DFT results

formula & symmetry & lab value & functional & volume [Å3/atom] \\
\hline
F6 Mn1 Na1 V1 & P4$_2$nm, No. 102 & - & r2SCAN+U & 13 \\
Ca1 F2 & I4/mmm, No. 139 & Ca1 F2 (Fm-3m): volume = 13.59 Å³/atom (diffraction) & DFT (PBE) & 12 \\
Fe1 Ge1 Ni1 & Pnma, No. 62 & - & DFT (r2SCAN) & 12 \\
Ni6 Se4 Si1 & I4/mmm, No. 139 & - & r2SCAN+rVV10 & 16 \\
VF2 & P-31m & VF2 (P42/mnm): volume = 12.44 Å³/atom (diffraction) & r2SCAN+U & 12 \\
ordered Hf$_{0.5}$Zr$_{0.5}$O & P-6, No. 174 & - & DFT (r2SCAN) & 13 \\
Ba2 In6 Se11 & P1, No. 1 & - & r2SCAN+rVV10 & 30 \\
Ge2 Ir2 Np1 & P4/nmm, No. 129 & - & DFT (r2SCAN) & 18 \\
Dy2GeI2 & P-3m1 & - & r2SCAN+rVV10 & 32 \\
K5 Na1 S3 & Amm2, No. 38 & - & HSEsol & 28 \\
Cd1 K1 P1 & P4/nmm, No. 129 & - & DFT (r2SCAN) & 26 \\
Mg2V3O6 & C2/m & - & r2SCAN+rVV10 & 10 \\
K3 Lu8 Na3 O15 & C2/m, No. 12 & - & r2SCANh & 14 \\
B3 Ti1 V1 & Pmma, No. 51 & - & DFT (r2SCAN) & 9 \\
zinc-blende InP & F-43m & volume = 25.27 Å³/atom (diffraction) & DFT (r2SCAN) & 26 \\
TaNbO2F6 & C2 & - & r2SCAN+rVV10 & 13 \\